Simulation summary

At the DFT (PBE) level, the barium nickel arsenide BaNi2As4 (Fddd) shows a formation enthalpy of -0.50 eV per atom.
According to PET-OMAD-S (machine-learned potential), aluminum antimonide (F-43m) has a formation enthalpy of -0.12 eV per atom. In experiments on it, the formation enthalpy is -12.034 kcal/mol, or -0.26092 eV/atom (298 K).
According to r2SCAN+rVV10, SnGeS2 (Pmc21) (remark: doubtful: it includes the strain energy of another functional's geometry) has a formation enthalpy of -0.43 eV per atom.
According to rev-vdW-DF2, Ge2Ga2Te5 (P-3m1) has a formation enthalpy of -0.13 eV per atom.
According to DFT (PBEsol), TiSiSb2O (Cm) has a formation enthalpy of -0.72 eV per atom.
According to DFT-LDA, SnTiS2Te2 (Pm) has a formation enthalpy of -0.66 eV per atom.
According to RPBE, ordered Hg0.5Zn0.5Se0.5Te0.5 (R3m) has a formation enthalpy of -0.43 eV per atom.
At the LAK level, ordered Hf0.5Zr0.5SiO4 (P-4m2) (remark: doubtful: it includes the strain energy of another functional's geometry) shows a formation enthalpy of -3.15 eV per atom.
At the PET-OMat-S (machine-learned potential) level, ordered WS1.5Te0.5 (P3m1) (remark: doubtful: it includes the strain energy of another functional's geometry) shows a formation enthalpy of -0.55 eV per atom.
According to DFT (PBEsol), the scandium tantalum carbide ScTaC2 (P63/mmc) has a formation enthalpy of -0.64 eV per atom.
According to MS2, GaAl2BN4 (Aem2) (remark: doubtful: it includes the strain energy of another functional's geometry) has a formation enthalpy of -0.98 eV per atom.
According to r2SCAN meta-GGA, the tungsten molybdenum oxide WMoO5 (C2/m) (C2/m chemical order, 71% hetero-pairs) (remark: doubtful: it includes the strain energy of another functional's geometry) has a formation enthalpy of -2.17 eV per atom.
According to DFT (PBEsol), Sn3S2Se (Immm) has a formation enthalpy of -0.46 eV per atom.
According to DFT (PBEsol), Pb2ScTaO6 (Amm2) has a formation enthalpy of -2.41 eV per atom.
At the DFT (PBE) level, CaGa2 (I41/amd) (remark: doubtful: it includes the strain energy of another functional's geometry) shows a formation enthalpy of -0.44 eV per atom. When CaGa2 (P63/mmc) is measured, the formation enthalpy is -116 kJ/mol (give or take 0.05, at 298 K, by liquid-gallium solution calorimetry).
According to PBE+U, Mn2TeO4 (P21/c) has a formation enthalpy of -1.76 eV per atom.
According to r2SCAN meta-GGA, TiCrCN (R3m) (remark: not the ground state) has a formation enthalpy of -0.94 eV per atom.
At the DFT-LDA level, GeBi4Te7 (P-3m1) shows a formation enthalpy of -0.20 eV per atom. Experiment gives it a formation enthalpy of -191 kJ/mol.
At the DFT (PBE) level, Nb2SeC (Imm2) (remark: doubtful: it includes the strain energy of another functional's geometry) shows a formation enthalpy of -0.38 eV per atom.
At the rev-vdW-DF2 level, W4PI (P4mm) shows a formation enthalpy of 0.21 eV per atom.
At the vdW-DF2 level, InBAl2N4 (Cm) shows a formation enthalpy of -0.92 eV per atom.
At the DFT-LDA level, AuGaSeTe (I212121) shows a formation enthalpy of -0.21 eV per atom.
At the rSCAN level, ordered TaGa0.5Al0.5 (Pmmm) (remark: doubtful: it includes the strain energy of another functional's geometry) shows a formation enthalpy of -0.22 eV per atom.
At the DFT (PBEsol) level, the niobium zirconium oxide NbZr3O8 (P-4m2) shows a formation enthalpy of -3.27 eV per atom.